Computed values

Within DFT-PBEsol, orthorhombic SrCuCrS₃ (Cmcm, orthorhombic) (moments aligned in the same direction) is found to have a lattice constant a of 3.723 Å, a lattice constant b of 12.46 Å, a lattice constant c of 9.237 Å, a density of 4.643 g/cm³ and a mean distance to the nearest neighbour of 2.402 Å.
C8H6Br4 (P-1) (at 2 GPa) was studied in HSE06+D3, where its lattice constant a equals 4.155 Å, its lattice constant b equals 7.145 Å, its lattice constant c equals 8.442 Å, its density equals 2.934 g/cm³, its mean distance to the nearest neighbour equals 1.336 Å and its shortest distance from C to its first shell of neighbours equals 1.081 Å. Measurements on C8H6Br4 (P-1) find a = 4.354, b = 7.367, c = 8.714 Å (single crystal, 100 K, single-crystal X-ray diffraction, on the paper's own axes).
Within DFT-r2SCAN, cubic IrRhZnAl (F4̄3m, cubic) is found to have a lattice constant a of 5.975 Å, a density of 12.07 g/cm³ and a mean distance to the nearest neighbour of 2.587 Å.
Sc2Zn2O5 (P-3m1) was studied in rev-vdW-DF2, where its lattice constant a equals 3.163 Å, its lattice constant c equals 12.00 Å, its density equals 4.803 g/cm³ and its mean distance to the nearest neighbour equals 2.097 Å.
monoclinic CsCrV₂O₇ (P2/c, monoclinic) was studied in PBE+U, where its lattice constant a equals 9.039 Å, its lattice constant b equals 4.985 Å, its lattice constant c equals 7.003 Å and its β of the conventional cell equals 100.3 °.
Within r²SCAN+D3(BJ), rhombohedral Bi₂SbGaS₆ (R3m, rhombohedral) is found to have a lattice constant a of 3.856 Å, a lattice constant c of 55.20 Å, a density of 5.618 g/cm³, a mean distance to the nearest neighbour of 2.661 Å, a shortest distance from Ga to its first shell of neighbours of 2.443 Å and a longest distance from Ga to its first shell of neighbours of 2.739 Å.
Within PBE+U, CaNi2O4 (P2/c) is found to have a lattice constant a of 5.901 Å, a lattice constant b of 4.988 Å, a lattice constant c of 12.07 Å and a β of the conventional cell of 115.3 °.
monoclinic ordered In₀.₅Al₀.₅N (C2/m, monoclinic) was studied in DFT-r2SCAN, where its lattice constant a equals 10.24 Å, its lattice constant b equals 3.080 Å, its lattice constant c equals 5.445 Å, its density equals 6.670 g/cm³, its mean distance to the nearest neighbour equals 2.127 Å and its β of the conventional cell equals 100.0 °.
monoclinic ruthenium tetroxide (RuO₄) (C2/c, monoclinic) (-0.75% [100] uniaxial strain) was studied in r²SCAN+D3(BJ), where its lattice constant a equals 9.075 Å, its lattice constant b equals 4.313 Å, its lattice constant c equals 8.275 Å, its density equals 3.783 g/cm³, its mean distance to the nearest neighbour equals 1.688 Å and its shortest distance from Ru to its first shell of neighbours equals 1.688 Å. Experimentally, unstrained RuO4 (monoclinic, C2/c) has a density of 3.29 g/cm³ (298 K).
tetragonal ordered In₀.₇₅Ga₀.₂₅As (I4/mmm, tetragonal) (at 2 gigapascals) was studied in DFT-r2SCAN, where its lattice constant a equals 5.569 Å, its lattice constant c equals 11.10 Å, its density equals 6.886 g/cm³, its mean distance to the nearest neighbour equals 2.723 Å, its shortest distance from Ga to its first shell of neighbours equals 2.633 Å and its longest distance from Ga to its first shell of neighbours equals 2.784 Å.
Within DFT-PBEsol, Mn3CuAl4 (Pmmm) (-1.2% biaxial strain in the (001) plane) is found to have a lattice constant a of 2.815 Å, a lattice constant b of 4.126 Å, a lattice constant c of 8.420 Å, a density of 5.710 g/cm³, a mean distance to the nearest neighbour of 2.497 Å and a shortest distance from Cu to its first shell of neighbours of 2.497 Å.
Within DFT-r2SCAN, tetragonal TiTa₂Mo₅ (I4/mmm, tetragonal) (-1.6% [110] uniaxial strain) is found to have a lattice constant a of 6.354 Å, a lattice constant c of 6.396 Å, a density of 11.45 g/cm³, a mean distance to the nearest neighbour of 2.734 Å, a shortest distance from Mo to its first shell of neighbours of 2.734 Å and a longest distance from Mo to its first shell of neighbours of 2.781 Å.